Simulation summary

LaPb intermetallic [I4_1/amd, tetragonal]
functional: LDA (VWN)
density of states within about 0.2 eV of the Fermi level: 0.721 states/eV per atom
mean Fermi velocity: 5.179 10⁵ m/s

Ta2Mo2AgCu3 intermetallic [P4mm, tetragonal]
functional: r²SCAN
volume: 15 Å³/atom

rhombohedral LaGaO3 [R-3c], +3.6% shear strain between [0001] and [1-100]
functional: OFR2
calculated smallest direct gap: 3.893 eV
experiment: unstrained LaGaO3 (Pnma): band gap 4.4 eV

YAuOS [Cmme, orthorhombic]
functional: HSE06
calculated band gap: 1.2 eV